Simulation summary

## W2Se3Te (C2/m)
PET-OMat-S (machine-learned potential) results
remark: doubtful: it includes the strain energy of another functional's geometry
formation enthalpy: -0.41 eV per atom

## In4Ga3AlN8 (P3m1), neutral N vacancy (site 4 of 8), 48-atom cell
r²SCAN results
average outward breathing displacement of the defect's nearest neighbours: -0.053 angstrom
max. displacement of host atoms: 0.214 angstrom

## D019 WCo$_{3}$ (P6$_{3}$/mmc), (0001) face, 4.1 Å film
GGA-PBE results
average DOS within approximately ±0.2 eV of the Fermi level: 1.144 states/eV per atom
spin polarization near the Fermi level: -71.12 %
maximum local spin moment: 0.788 μB

## LiCrPBr (P3m1), (11-20) surface, 3.5 Å film
HSEsol results
maximum local spin moment: 3.336 μB

## BaNi$_{2}$As$_{2}$ (C2/m), (001) face, 7.8 Å film
optB88-vdW results
work function: 4.26 eV

## WB (C2/c), neutral B vacancy, 32-atom cell
r²SCAN results
average DOS within approximately ±0.4 eV of the Fermi level: 0.311 states/eV per atom

## 1T-NbS2 (P-3m1), neutral Nb vacancy, under +1% of biaxial strain in the (0001) plane, 27-atom cell, Nb-rich
r²SCAN+rVV10 results
remark: doubtful: it includes the strain energy of another functional's geometry
E$_{f}$: 4.13 eV

## half-Heusler LiZnAs
HSEsol results
calculated energy band gap: 1.53 eV
measured: band gap 1.51 eV (300 K, optical absorption edge)

## Na3ClI2 (P-3m1), (11-20) surface, 4.4 Å film
BLYP results
valence band maximum below the vacuum level: 5.55 eV

## LaPd$_{2}$Sb$_{2}$ (P4/nmm)
r²SCAN results
formation enthalpy: -0.97 eV per atom

## GeCSi6 (Cm), (010) surface, 5.6 Å film
GGA-PBEsol results
work function: 4.77 eV

## Li2AgP (P63/mmc), Cd substituting for Li, 25% Cd
SCAN results
average DOS within approximately ±0.4 eV of the Fermi level: 0.191 states/eV per atom

## CdHgTe$_{2}$ (R3m)
GGA-PBE results
a: 4.697 angstrom
lattice constant c: 22.99 angstrom

## In$_{2}$Ga$_{3}$AlN$_{6}$ (P3m1), neutral N-site vacancy (VN) (site 3 of 6), 48-atom cell
r²SCAN+rVV10 results
remark: doubtful
calculated widest DOS gap near the Fermi level E$_{F}$: 0.764 eV

## Fe (Fm-3m), (001) surface, 18.7 Å film
LDA results
remark: doubtful
average DOS within approximately ±0.2 eV of the Fermi level: 1.776 states/eV per atom

## Nb$_{2}$SC (Imm2), (010) face, 6.4 Å film
GGA-PBE results
average DOS within approximately ±0.2 eV of the Fermi level: 0.392 states/eV per atom

## Mg$_{2}$Zn$_{4}$S$_{3}$Te$_{3}$ (Cm), (010) face, 6.2 Å film
r²SCAN results
E$_{vac}$ − E$_{CBM}$: 3.18 eV

## Pt$_{2}$SSe$_{3}$ (Pm), nanosheet, 2 layers
LDA results
remark: doubtful
E$_{vac}$ − E$_{CBM}$: 4.72 eV

## MgCdHg$_{3}$S$_{5}$ (Imm2), (100) face, 6.2 Å film
r²SCAN results
surface energy: 0.40 J m-2

## β-Sn$_{3}$N$_{4}$, (0001) face, 3.5 Å film
GGA-PBE results
valence band maximum below the vacuum level: 6.06 eV
measured: Sn3N4 (Fd-3m): ionisation energy 5.9 eV (film)

## AlTaO4 (Cmc21)
r²SCAN+rVV10 results
remark: doubtful: it includes the strain energy of another functional's geometry
formation enthalpy: -3.02 eV per atom

## TaNb$_{3}$N$_{4}$ (Pmm2), neutral Nb-site vacancy (VNb) (site 2 of 3), 32-atom cell, from the pure elements
PET-OMAD-S (machine-learned potential) results
E$_{f}$: 1.50 eV

## SnGeO$_{4}$ (Cmmm), (010) face, 9.8 Å film
MACE-MPA-0 (machine-learned potential) results
surface energy: 1.09 J m-2

## Sb$_{2}$S$_{3}$, I dopant on a S site (IS) (6-fold site) in a sheet, under -0.5% of biaxial strain in its plane, 16.7% I
LDA results
remark: doubtful
work function: 5.31 eV

## zinc blende CdO
GGA-PBE results
a: 5.148 angstrom
density ρ: 6.251 g/cc
average nearest-neighbor distance: 2.229 angstrom
average nearest-neighbor distance around Cd (CN = 4): 2.229 angstrom
measured: CdO (rock-salt, Fm-3m): density 8.15 g/cm³

## tetragonal scheelite BiVO4 (I41/a), (001) surface, 11.6 Å film
BLYP results
valence band maximum below the vacuum level: 7.03 eV

## Hf4ZrTiN6 (Cm)
r²SCAN results
formation enthalpy: -1.98 eV per atom

## In$_{3}$NPAs (P3m1)
LDA results
average DOS within approximately ±0.2 eV of the Fermi level: 0.115 states/eV per atom

## HfAl4NbC6 (C2/m)
MACE-MPA-0 (machine-learned potential) results
bulk modulus: 171 GPa

## In2AlAs3 (P3m1), (11-20) surface, 8.4 Å film
GGA-PBEsol results
E$_{vac}$ − E$_{CBM}$: 3.99 eV

## LaYNb$_{2}$O$_{8}$ (C2), neutral Nb-site vacancy (VNb) (site 2 of 2), 24-atom cell
GGA-PBE results
net magnetic moment of the simulation cell (spin only): 1 μB
maximum local spin moment: 0.340 μB

## MoSTe (R3m)
LDA results
electron effective mass m*: 0.62 m₀